First-principles data

- TaNbN2 (Pmm2): PW91 (remark: doubtful: it includes the strain energy of another functional's geometry) ΔE_f -1.20 eV per atom
- Pb₂Be₂MgS₅ (lead beryllium magnesium sulfide) (No. 12), (100) slab, 12.9 Å film: r2SCAN meta-GGA ionization potential (IP) 5.59 eV
- monoclinic HfO₂ (No. 14), neutral oxygen vacancy (V_{O}) (4-fold site), 24-atom cell, Hf-rich: PET-OMat-S (machine-learned potential) defect formation energy 1.01 eV
- ordered Mo₀.₅W₀.₅S₂ (No. 187), neutral tungsten on the molybdenum site (W_{Mo}), 24-atom cell: HSE06@PBE calculated widest gap in the density of states around E_F 1.320 eV, calculated energy gap between occupied and unoccupied states 1.320 eV; vs measured: undoped Mo0.5W0.5S2 (alloy, P63/mmc): band gap 1.4 eV (photoluminescence at ambient conditions)
- Mg₄SnPbP₄ (magnesium tin lead phosphide) (No. 121): BLYP ΔE_f -0.31 eV per atom
- PdCuSi2Ge2 (R3m), Ga substituting for Si (10-fold site), 1 in 8: r2SCAN meta-GGA DOS within ~0.4 eV of E_F 0.297 states/eV per atom
- MoAlB MAB phase (Cmcm), (001) surface, 10.8 Å film: r²SCAN+rVV10 (remark: doubtful: it includes the strain energy of another functional's geometry) E_surf 3.23 J/m2
- InAl2PAs2 (Cm), (010) surface, 6.1 Å film: HSE06@PBE calculated bandgap energy 1.04 eV
- rock-salt LaP(001) surface (No. 225), 12.1 Å film: GGA-PBEsol (remark: doubtful: it includes the strain energy of another functional's geometry) E_surf 0.70 J/m2
- GaAl2 (C2/m): revPBE+D3(BJ) (remark: doubtful: it includes the strain energy of another functional's geometry) ΔE_f 0.05 eV per atom
- ordered HfPtSe₁.₅S₀.₅Te₂, freestanding sheet: HSEsol (remark: doubtful: the cells may differ in a second way, such as a distortion that only some of them made, so their differences needn't come from the stated change) calculated bandgap energy 0.41 eV
- CuC₂N₂S₂ (No. 2), freestanding sheet, 1 layer: PBE+D3(BJ) (remark: not the ground state) maximum site-projected spin moment 0.422 μ_B
- ordered Cd₀.₂₅Hg₀.₂₅Zn₀.₅Se (No. 156), neutral native mercury interstitial (Hgᵢ), 32-atom cell: GGA-PBEsol maximum displacement of a host atom from its unrelaxed position 0.504 angstrom
- rock-salt YAs(001) surface (No. 225), 11.5 Å film: SevenNet-l3i5 (machine-learned potential) E_surf 0.63 J/m2
- beta-tin Si (I41/amd), (110) surface, 8.5 Å film: SCC-DFTB (tight binding) E_surf 1.03 J/m2; vs measured: Si (Fd-3m): surface energy 1.81 J/m² (single crystal, (110) face, double cantilever beam)
- collapsed tetragonal CaFe₂As₂ (No. 139): DFT-LDA mean atomic volume 15.3 Å^3/atom
- MnTiI₆ (manganese titanium iodide) (No. 146), freestanding sheet, 2 layers: GGA-PBE EA 5.18 eV
- CdSb (cadmium antimonide) (No. 61), (001) slab, 8.7 Å film: r2SCAN meta-GGA (remark: doubtful: it includes the strain energy of another functional's geometry) E_surf 0.31 J/m2
- ordered Ge₀.₅Si₂.₅N₄ (No. 82), neutral silicon vacancy (V_{Si}) (site 2 of 2), 28-atom cell, from the pure elements: DFT-LDA defect formation energy 11.11 eV
- L12 PdCu3 (Pm-3m), (111) surface, 8.6 Å film: GGA-PBE work function Φ 4.80 eV
- thortveitite-type In2Ge2O7 (C2/m), (110) surface, 5.2 Å film: DFT-LDA calculated bandgap energy 1.45 eV; vs measured: bulk In2Ge2O7 (C2/m): band gap 4.43 eV
- Cd3Ga2SnO8 (Cm): MACE-MPA-0 (machine-learned potential) bulk modulus 131 GPa
- Co-Ag compound CoAg (No. 194): EAM (force field) (remark: without LO-TO splitting) highest phonon wavenumber at q = 0 (without LO–TO splitting) 238 cm^-1
- NbVC (P3m1), (11-20) surface, 6.0 Å film: GGA-PBEsol work function Φ 3.47 eV
- TiSi5C6 (P3m1), neutral Si vacancy (site 2 of 5), 48-atom cell, from the pure elements: PET-OMat-S (machine-learned potential) defect formation energy 6.65 eV
- ordered AlP₀.₅Sb₀.₅ (No. 156), neutral native aluminum interstitial (Alᵢ), 36-atom cell, from the pure elements: PET-OMat-S (machine-learned potential) defect formation energy 2.00 eV
- Nb₂WCN₂ (No. 156), neutral nitrogen on the carbon site (N_{C}), 24-atom cell, from the pure elements: GGA-PBEsol defect formation energy -1.17 eV
- Pd-Au compound PdAu (No. 166), neutral gold vacancy (V_{Au}), under +1% of biaxial strain in the (0001) plane ({111} on the underlying cubic axes), 32-atom cell, Au-rich: SevenNet-l3i5 (machine-learned potential) defect formation energy 0.76 eV
- MgCdI4 (C2/m): PET-OMat-S+D3(BJ) (machine-learned potential) mean atomic volume 34.7 Å^3/atom
- WMoN2 (P3m1), under +1% of biaxial strain in the (0001) plane: GGA-PBE DOS within ~0.4 eV of E_F 0.580 states/eV per atom
- ordered Cd₀.₇₅Zn₀.₂₅Se (No. 38): GGA-PBEsol mean atomic volume 26.7 Å^3/atom
- ordered Cd₀.₁₂₅Hg₀.₁₂₅Zn₀.₇₅S (No. 156): HSE06@PBE calculated widest gap in the density of states around E_F 1.841 eV, calculated energy gap between occupied and unoccupied states 1.841 eV